First-principles data

Q: What does PBEsol give for the (100) surface plane of Au7CuAl2 in I4/mmm (6.2 Å thick film)?
A: The theoretical VBM–CBM gap is 0.00 eV.

Task: estimate the HSE06 result for the (100) surface plane of SrCu2SiS4 in I-42m (12.3 Å thick film).
Answer: theoretical min. direct gap 2.608 eV
In the lab, bulk SrCu2SiS4 (P31) shows a smallest direct gap of 3.4 eV (powder, diffuse reflectance).

Q: What does HSE03 give for the (11-20) surface plane of LaAuSn in P6_3mc (7.1 Å thick film)?
A: The theoretical VBM–CBM gap is 0.00 eV.

Q: What does PBEsol give for Ru incorporated on the Pd sublattice in PdTe2 in P-3m1 (substituted fraction x = 1/9)?
A: The density of electronic states g(E) within roughly 0.4 eV on either side of the Fermi level is 0.430 states/eV per atom.

Task: estimate the PET-OMAD-S (machine-learned potential) result for a neutral vacant Pt site in CaPtGa in P-6m2 (36-atom simulation cell, with respect to the elemental phases).
Answer: formation energy E_f 1.87 eV

Q: What does PBEsol give for Co incorporated on the Mg sublattice in huanzalaite (MgWO4) (substituted fraction x = 1/8)?
A: The substitution energy is 4.82 eV.

Task: estimate the MS0 result for Y4InS3 in I4/mmm.
Answer: density of electronic states g(E) within roughly 0.4 eV on either side of the Fermi level 0.264 states/eV per atom

Task: estimate the r2SCAN+D4 result for the (100) surface of BiF3 in Pnma (13.0 Å film).
Answer: valence band maximum below the vacuum level 7.58 eV

Task: estimate the rVV10 result for ZrSnSe4 in Cmc21 (remark: without LO-TO splitting).
Answer: highest-frequency Γ mode without LO–TO splitting 274 cm^-1

Q: What does HSE06+D3(BJ) give for a neutral vacant Se site (site 5 of 5) in W2Mo3S5Se5 in Cm (30 atoms/cell)?
A: The theoretical largest spacing between adjacent energy levels near the Fermi level is 0.995 eV and the theoretical HOMO-LUMO gap is 0.995 eV.

Task: estimate the r2SCAN+rVV10 result for Pb incorporated on the In sublattice (6-fold site) in hexagonal ZnIn2S4 in P-3m1 (substituted fraction x = 1/12) (remark: doubtful).
Answer: net spin magnetic moment per cell 1 μB

Q: What does rev-vdW-DF2 give for Hf6VBi2 in P31m?
A: The density of electronic states g(E) within roughly 0.4 eV on either side of the Fermi level is 0.786 states/eV per atom.

Task: estimate the HSE06 result for a neutral As-on-Sb antisite (site 2 of 2) in Ga7PAs4Sb2 in C2 (28-atom simulation cell, with respect to the elemental phases) (remark: doubtful: it includes the strain energy of another functional's geometry).
Answer: formation energy E_f -0.60 eV

Q: What does HSE06 give for a neutral Mo-on-Hf antisite in Hf2Zr3MoN6 in P31m (36 atoms/cell)?
A: The density of electronic states g(E) within roughly 0.4 eV on either side of the Fermi level is 0.265 states/eV per atom.

Task: estimate the HLE17 result for alpha-BeO.
Answer: theoretical largest spacing between adjacent energy levels near the Fermi level 8.710 eV and theoretical HOMO-LUMO gap 8.710 eV
In experiments on it, the band gap is 10.4 eV.

Q: What does HISS give for Cu substituting for Pd (12-fold site) in YPd5Si in P4/mmm (1 in 20)?
A: The density of electronic states g(E) within roughly 0.4 eV on either side of the Fermi level is 0.145 states/eV per atom.